{"compound": "trigonal ordered Mg0.5Zn0.5O", "space_group": "#156", "system": "In incorporated on the Mg sublattice, under -1.5% of biaxial strain in the (0001) plane, 1 in 9", "method": "SevenNet-l3i5 (machine-learned potential)", "substitution energy E_sub [eV]": 3.33}
{"compound": "tetragonal O3 W1", "space_group": "#113", "system": "N incorporated on the O sublattice (next to 1 W), 4.17% N", "method": "r2SCAN meta-GGA", "total spin moment ms of the cell [μ_B]": 1, "maximum spin magnetic moment on a single atom [μ_B]": 0.526}
{"compound": "YNbO4", "space_group": "P2/c", "system": "(001) surface, 10.5 Å film", "method": "r2SCAN meta-GGA", "electron affinity χ [eV]": 3.55}
{"compound": "monoclinic Cd3 S1 Se3 Zn1", "space_group": "#8", "system": "(010) surface plane, 4.2 Å film", "method": "DFT (PBEsol)", "E_surf [J/m2]": 0.27}
{"compound": "Cu", "space_group": "Fm-3m", "system": "(111) surface, 10.3 Å film", "method": "DFT (PBEsol)", "average nearest-neighbour interatomic distance [Å]": 2.510, "geometric slab thickness excluding atomic radii [Å]": 8.193, "closest atom–atom distance [Å]": 2.510}
{"compound": "trigonal Al1 In1 N3 Sc1", "space_group": "#156", "method": "rev-vdW-DF2", "remark": "doubtful", "harmonic mean of the directional hole effective masses [m_e]": 0.715}
{"compound": "rhombohedral As1 Ge1 Mg1 P1", "space_group": "#160", "system": "(11-20) surface plane, 8.0 Å film", "method": "DFT (PBEsol)", "ionization potential [eV]": 4.84}
{"compound": "cubic ordered Nb3Al0.5Ga0.5", "space_group": "#200", "system": "neutral Al-on-Ga antisite, 32-atom cell, from the pure elements", "method": "r2SCAN meta-GGA", "formation energy E_f [eV]": 0.06}
{"compound": "orthorhombic ordered W0.8Mo0.2N", "space_group": "#38", "method": "PET-OMAD-S (machine-learned potential)", "bulk elastic modulus [GPa]": 353}
{"compound": "InGaN2", "space_group": "Pmn21", "system": "(100) surface, 6.8 Å film", "observed": "In0.5Ga0.5N (alloy, wurtzite, P63mc): band gap 1.75 eV (film, 295 K, optical absorption)", "method": "HSE06@PBE", "theoretical lowest direct band-gap energy E_dir [eV]": 1.834}
{"compound": "rhombohedral Mg1 S3 Se1 Zn3", "space_group": "#160", "system": "(11-20) surface plane, 5.9 Å film", "method": "DFT (PBE)", "ionization potential [eV]": 6.03}
{"compound": "tetragonal Re2 Ta1", "space_group": "#139", "system": "(110) surface plane, 6.7 Å film", "method": "DFT (PBE)", "E_vac − EF [eV]": 4.79}